{"formula": "rhombohedral AlBiO3", "sg": "R-3c", "case": "2.5 GPa", "xc": "LDA", "volume per atom [Å³/atom]": 10.4}
{"formula": "orthorhombic SnZn", "sg": "Pbca", "xc": "PBEsol", "volume per atom [Å³/atom]": 22.6}
{"formula": "ZrTiSi4", "sg": "C2/m", "xc": "PET-MAD-S 1.6 (machine-learned potential)", "volume per atom [Å³/atom]": 15.5}
{"formula": "SiO2", "sg": "C2/c", "measured": "SiO2 (P3221): volume = 12.56 Å³/atom (diffraction)", "xc": "CHGNet 0.3.0+D3(BJ) (machine-learned potential)", "volume per atom [Å³/atom]": 14.2}
{"formula": "B2 RuZr", "case": "-2.4% (001) biaxial strain", "measured": "unstrained RuZr (Pm-3m): volume = 17.21 Å³/atom (diffraction)", "xc": "PET-OMAD-S (machine-learned potential)", "volume per atom [Å³/atom]": 16.3}
{"formula": "orthorhombic PbO", "sg": "Pmn21", "case": "+0.75% (010) biaxial strain", "measured": "unstrained PbO (P4/nmm): volume = 19.67 Å³/atom (182 K, diffraction)", "xc": "LDA", "remark": "doubtful", "volume per atom [Å³/atom]": 17.7}
{"formula": "Tl", "sg": "P63/mmc", "case": "at 4.5 GPa", "measured": "Tl (P63/mmc) at ambient pressure: volume = 28.04 Å³/atom (5 K, diffraction)", "xc": "r2SCAN", "volume per atom [Å³/atom]": 27.1}
{"formula": "rhombohedral AlGaNAs", "sg": "R3m", "xc": "PET-MAD-S 1.6 (machine-learned potential)", "volume per atom [Å³/atom]": 16.0}
{"formula": "tetragonal Zr4CAs4", "sg": "I4/mmm", "case": "2 GPa", "xc": "PET-MAD-S 1.6+D3(BJ) (machine-learned potential)", "volume per atom [Å³/atom]": 25.3}
{"formula": "orthorhombic SnO", "sg": "Cmce", "measured": "SnO (P4/nmm): volume = 17.46 Å³/atom (diffraction)", "xc": "rev-vdW-DF2", "volume per atom [Å³/atom]": 18.0}
{"formula": "WC-type NbN", "sg": "P-6m2", "measured": "volume = 10.44 Å³/atom (diffraction)", "xc": "PBE", "volume per atom [Å³/atom]": 10.9}
{"formula": "cubic Ga4PN3", "sg": "P-43m", "xc": "r2SCAN+SOC", "volume per atom [Å³/atom]": 13.4}
{"formula": "MoReTe4", "sg": "P-6m2", "xc": "rev-vdW-DF2", "volume per atom [Å³/atom]": 25.8}
{"formula": "rhombohedral ZrZnO3", "sg": "R3c", "xc": "LDA", "volume per atom [Å³/atom]": 11.3}
{"formula": "monoclinic ThCN", "sg": "C2/m", "case": "-1% (100) biaxial strain", "xc": "SevenNet-l3i5 (machine-learned potential)", "volume per atom [Å³/atom]": 16.8}
{"formula": "hexagonal AgCo", "sg": "P-6m2", "case": "-3% (11-20) biaxial strain", "xc": "EAM (force field)", "volume per atom [Å³/atom]": 13.9}
{"formula": "monoclinic InScS3", "sg": "Cm", "xc": "PBEsol", "volume per atom [Å³/atom]": 21.5}
{"formula": "orthorhombic Zn3CaO4", "sg": "Fmm2", "case": "I-4 atomic arrangement", "xc": "MACE-MPA-0+D3(BJ) (machine-learned potential)", "volume per atom [Å³/atom]": 13.3}
{"formula": "orthorhombic Ga3As2Sb", "sg": "Imm2", "case": "-3% (100) biaxial strain", "xc": "PBEsol", "volume per atom [Å³/atom]": 23.8}
{"formula": "monoclinic GeSiN2O", "sg": "Cc", "case": "uniaxially strained by -2% along [010]", "xc": "BLYP", "volume per atom [Å³/atom]": 13.3}
{"formula": "monoclinic NiPdTi2Si4", "sg": "Pm", "xc": "PBEsol", "volume per atom [Å³/atom]": 14.1}
{"formula": "rock-salt KCl", "case": "-1.2% (001) biaxial strain", "measured": "unstrained KCl (Fm-3m): volume = 30.94 Å³/atom (diffraction)", "xc": "PBE", "volume per atom [Å³/atom]": 31.9}
{"formula": "cubic Rh3LaB", "sg": "Pm-3m", "case": "4 GPa", "measured": "Rh3LaB (Pm-3m) at ambient pressure: volume = 15.27 Å³/atom (diffraction)", "xc": "PBE", "volume per atom [Å³/atom]": 15.4}
{"formula": "ZrIn8", "sg": "I4/mmm", "xc": "PBE", "volume per atom [Å³/atom]": 25.5}
{"formula": "β-Nb2N", "sg": "P-31m", "xc": "MACE-MPA-0 (machine-learned potential)", "volume per atom [Å³/atom]": 13.8}
{"formula": "TaNbSe3", "sg": "P21/m", "case": "at 6 GPa", "xc": "PET-MAD-S 1.6 (machine-learned potential)", "volume per atom [Å³/atom]": 19.3}
{"formula": "hexagonal NbS2", "sg": "P63/mmc", "xc": "PBE+D3(BJ)", "volume per atom [Å³/atom]": 18.1}
{"formula": "monoclinic Y4AsO4Cl", "sg": "P2/m", "case": "uniaxially strained by +1% along [010]", "xc": "r2SCAN", "volume per atom [Å³/atom]": 17.3}
{"formula": "cubic PtNbSi", "sg": "F-43m", "case": "16 GPa", "measured": "PtNbSi (Pnma) at ambient pressure: volume = 15.00 Å³/atom (diffraction)", "xc": "LDA", "volume per atom [Å³/atom]": 16.3}
{"formula": "Lu3In2As5", "sg": "C2/m", "xc": "LDA", "volume per atom [Å³/atom]": 22.1}
{"formula": "rock-salt TiC", "measured": "volume = 10.13 Å³/atom (diffraction)", "xc": "PBE", "volume per atom [Å³/atom]": 10.2}
{"formula": "orthorhombic AgCoSr2", "sg": "Pnma", "xc": "PBE", "volume per atom [Å³/atom]": 29.4}